Simulation summary

r²SCAN run on Li7O2Br2Cl (I4/mmm) finished: rigidity modulus = 28 GPa, Young's modulus = 68 GPa
r²SCAN run on La2HgO4 (C2/m) finished: formation enthalpy = -2.82 eV/atom
GGA-PBEsol run on Cr2C (Pnnm) finished: bulk elastic modulus = 301 GPa
r²SCAN+rVV10 run on CuAl2AsSe2 (I-4m2) finished: net magnetic moment μ = 0.00 Bohr magnetons per atom
r²SCAN run on Ga15RuSi16O48 (Cm) finished: density ρ = 4.29 g/cm^3, E_hull (compound itself excluded from the hull) = 133 meV/atom, cohesive energy = 5.65 eV/atom
r²SCAN+U+rVV10 run on Cr2TeO6 (P4_2/mnm) finished: maximum local magnetic moment = 2.39 Bohr magnetons, magnetization = 0.00 T, magnetic energy difference ΔE = E_other − EFM (lowest-energy other order) = -26 meV per magnetic atom; vs expt.: ordered moment = 2.45 μB (powder, for Cr, 4.2 K, neutron diffraction)
r²SCAN+U+rVV10 run on CuMnCl3 (R-3) finished: maximum local magnetic moment = 4.49 Bohr magnetons, magnetization = 0.00 T, magnetic energy difference ΔE = E_other − EFM (lowest-energy other order) = -1 meV per magnetic atom
r²SCAN+U run on MgNi4O8 (R-3m) finished: calculated minimum direct band gap = 1.35 eV
r²SCAN run on Rb3V5O14 (10-11) (P31m) (remark: may be polar) finished: γ_surf = 0.56 J m-2
r²SCAN run on MnAl6Si2 (P-62m) finished: density ρ = 3.27 g/cm^3, E_hull (compound itself excluded from the hull) = 142 meV/atom, cohesive energy = 3.76 eV/atom, electronic DOS g(EF) = 0.28 per eV per atom
r²SCAN run on SbSiTe3 (R-3) finished: electronic contribution to the dielectric constant from r2SCAN = 13.73
r²SCAN+rVV10 run on Tl3AgTe2 (P21/c) finished: Wulff shape elongation = 1.06, flatness of the crystal's equilibrium form = 1.185, relative area of the most exposed facet family in the Wulff construction = 35 %, area-weighted mean surface energy from the Wulff construction = 0.36 J m-2, formation energy at a particle size of 5 nm = -0.205 eV/atom, degree of sphericity of the equilibrium crystal habit = 0.93
r²SCANh run on Sn16O31S (Cm), spin-restricted finished: formation enthalpy = -1.77 eV/atom
r²SCAN run on HfAs2 (Pnma), interstitial He finished: difference in total cell magnetic moment (with minus without one interstitial He atom) = 0.00 Bohr magnetons
r²SCAN+rVV10 run on FeSb2Se4 (C2/m) finished: bulk elastic modulus = 31 GPa
r²SCAN+rVV10 run on Ti3TaAl2C2 (10-10) (P3m1) finished: γ_surf = 2.39 J m-2
r²SCAN run on BaZn(CO3)F2 (11-20) (P6_3/m) finished: γ_surf = 0.67 J m-2
r²SCAN run on alpha-Zn2V2O7 finished: electronic contribution to the dielectric constant from r2SCAN = 4.15
r²SCAN run on C15 ZrCo2 (Fd-3m), neutral V_Zr defect, Zr-rich regime finished: formation enthalpy = 1.24 eV
r²SCAN run on MnNi7 (P4/mmm) finished: net transport spin polarization along the majority-spin direction = 72 %, minimum plasma energy ħω_p over all directions = 5.67 eV, max. eigenvalue of the ωp tensor = 5.75 eV, ρλ product = 8.5 10⁻¹⁶ Ω m², product of bulk resistivity and mean free path along the most favourable axis = 8.3 10⁻¹⁶ Ω m², worst-axis ρλ product = 8.9 10⁻¹⁶ Ω m²
r²SCAN run on YFeAl5 (P4/mmm) finished: maximum local magnetic moment = 1.73 Bohr magnetons, magnetization = 0.00 T, magnitude of the spin polarisation of the Fermi-level density of states = 0.00 %
r²SCAN run on Ag4In3 (310) (I4/mmm) finished: γ_surf = 0.63 J m-2
r²SCAN run on RbIn7 (R-3m) finished: average formation energy E_f for a vacancy set = 0.22 eV
r²SCAN+rVV10 run on claudetite I (As2O3) finished: exfoliation energy per unit area = 18.9 meV/Å^2